Simulation summary

SevenNet-0 (machine-learned potential) predicts that GeGa<sub>2</sub>Te<sub>4</sub> [I-4m2] (remark: without LO-TO splitting) has a highest optical phonon frequency at Γ of 144 cm-1.
PET-OMAD-S+D3(BJ) (machine-learned potential) predicts that SrC<sub>2</sub> [C2/c] (on the lattice of CaC2) (remark: without LO-TO splitting) has a highest optical phonon frequency at Γ of 1912 cm-1. In the lab, unstrained SrC2 (I4/mmm) shows a highest zone-centre phonon of 1850 cm⁻¹ (powder).
PET-MAD-S 1.6 (machine-learned potential) predicts that Nb<sub>3</sub>AsP<sub>2</sub> [Cm] (remark: without LO-TO splitting) has a highest optical phonon frequency at Γ of 376 cm-1.
PET-MAD-S 1.6 (machine-learned potential) predicts that L12 LaPd3 [Pm-3m] (-3% biaxial strain in the (001) plane) (remark: without LO-TO splitting) has a highest optical phonon frequency at Γ of 168 cm-1.
PET-OMAD-S (machine-learned potential) predicts that ScNbSn<sub>4</sub> [F222] (remark: without LO-TO splitting) has a highest optical phonon frequency at Γ of 254 cm-1.
rigid-ion Morse (force field) predicts that ordered ZnSn<sub>0.5</sub>Ge<sub>0.5</sub>O<sub>3</sub> [R3] (remark: without LO-TO splitting) has a highest optical phonon frequency at Γ of 809 cm-1.
LDA predicts that ordered InSe<sub>0.75</sub>S<sub>0.25</sub> [Pm-3m] (+1.5% uniaxial strain along [111]) (remark: without LO-TO splitting) has a highest optical phonon frequency at Γ of 162 cm-1.
r²SCAN predicts that ε-HfH<sub>2</sub> [I4/mmm] (remark: without LO-TO splitting) has a highest optical phonon frequency at Γ of 1412 cm-1.
GGA-PBEsol gives ordered Ba<sub>0.5</sub>Ca<sub>0.5</sub>HfO<sub>3</sub> [P4/mmm] (remark: without LO-TO splitting) a highest optical phonon frequency at Γ of 830 cm-1.
MACE-MPA-0 (machine-learned potential) predicts that CdPbP<sub>2</sub> [P-4m2] (at 2 GPa) (remark: without LO-TO splitting) has a highest optical phonon frequency at Γ of 285 cm-1.
GGA-PBEsol predicts that AlBN2 [P3m1] (+1% biaxial strain in the (0001) plane) (remark: without LO-TO splitting) has a highest optical phonon frequency at Γ of 1017 cm-1.
LDA predicts that ordered Ba<sub>0.5</sub>Sr<sub>0.5</sub>H<sub>2</sub> [P4/mmm] (remark: without LO-TO splitting) has a highest optical phonon frequency at Γ of 980 cm-1.
PBE+D3(BJ) gives NbWSe<sub>4</sub> [P-6m2] (-1.2% biaxial strain in the (0001) plane) (remark: without LO-TO splitting) a highest optical phonon frequency at Γ of 321 cm-1.
GGA-PBEsol predicts that zinc-blende CdS [F-43m] (+1.5% biaxial strain in the (110) plane) (remark: without LO-TO splitting) has a highest optical phonon frequency at Γ of 230 cm-1. Experimentally, CdS (F-43m) has a highest zone-centre phonon of 246 cm⁻¹ (film, 4.1 nm, 100 K, in situ resonant Raman).
SevenNet-l3i5+D3(BJ) (machine-learned potential) predicts that ZrSi4C5 [R3m] (remark: without LO-TO splitting) has a highest optical phonon frequency at Γ of 874 cm-1.
GGA-PBE predicts that CuAu-ordered GaAs<sub>0.5</sub>P<sub>0.5</sub> (remark: without LO-TO splitting) has a highest optical phonon frequency at Γ of 331 cm-1.